When Ga3BN2P2 (P-4m2) is calculated with MACE-MPA-0 (machine-learned potential) (remark: without LO-TO splitting), the maximum zone-center phonon frequency (no LO-TO splitting) is 464 cm⁻¹.

We ran r2SCAN meta-GGA on Rb4OBrI (I4mm) (remark: doubtful) and found that its direction-averaged optical dielectric constant is 2.668 and its polarization-averaged long-wavelength refractive index is 1.633.

When Hf3S3Se2Te (R3) is calculated with PET-OMAD-S+D3(BJ) (machine-learned potential), the compression modulus is 42 GPa.

In the lab, unstrained ZrGeO4 (I41/a) shows a highest zone-centre phonon of 802 cm⁻¹ (powder, Raman spectroscopy). We ran r2SCAN meta-GGA on ZrGeO4 (Cmmm) (-3% biaxial strain in the (001) plane) (remark: without LO-TO splitting) and found that its maximum zone-center phonon frequency (no LO-TO splitting) is 864 cm⁻¹.

We ran HSE06 hybrid DFT on NaSr2LiCl6 (R3) and found that its theoretical Eg is 6.8 eV.

We ran PET-MAD-S 1.6 (machine-learned potential) on WCu4 (I4/mmm) and found that its lowest ω_opt(Γ) (< 0 if imaginary) is 103.0 cm⁻¹.

We ran HSE06 hybrid DFT on Cs2NbOCl5 (I4mm) and found that its formation enthalpy is -2.0 eV per atom.

We ran rVV10 on HfSnSSe3 (Cm) (remark: doubtful: it relaxed to a cell whose proportions differ from the given one's by over 8%) and found that its lowest ω_opt(Γ) (< 0 if imaginary) is 20.05 cm⁻¹.

When NaSrP (F-43m) is calculated with PET-MAD-S 1.6 (machine-learned potential), the isotropic shear modulus μ (Hill approximation) is 20.30 GPa, the VRH-averaged elastic modulus E is 51.03 GPa, the elastic stiffness coefficient c11 is 71.24 GPa, the elastic stiffness coefficient c12 is 16.84 GPa, the elastic stiffness coefficient c44 is 16.67 GPa and the ν (Hill average) is 0.257.

We ran r2SCAN meta-GGA on HgZn4STe4 (R3m) and found that its formation enthalpy is -0.5 eV per atom.

We ran PET-OMAD-S+D3(BJ) (machine-learned potential) on ordered Mg0.5Hg0.5S (R-3m) and found that its formation enthalpy is -0.8 eV per atom.

When Nb3Fe3Ni3InGa2 (Imm2) is calculated with HSE06 hybrid DFT, the density of states N(E) averaged over approximately EF ± 0.4 eV is 0.333 states/eV per atom, the spin polarisation in the vicinity of the Fermi level is -32.15 %, the maximum site-projected spin moment is 2.397 μB and the E_mix (ref. NbFeNiGa and NbFeNiIn, both F-43m) is 10.01 meV atom⁻¹.

We ran r2SCAN meta-GGA on Zn4STe3 (R3m) and found that its formation enthalpy is -0.6 eV per atom.

We ran DFT (PBEsol) on ordered Zn0.5Cd0.5Cl2 (P222_1) and found that its formation enthalpy is -1.1 eV per atom.

When MgP4 (P2_1/c) (at 10 GPa) is calculated with HSE06 hybrid DFT, the theoretical smallest valence-to-conduction band gap at the same k-point is 0.902 eV.

We ran DFT (PBEsol) on Na4Ca4As3P (P-43m) and found that its direction-averaged optical dielectric constant is 6.432, its polarization-averaged long-wavelength refractive index is 2.536 and its ne − no is 0.000.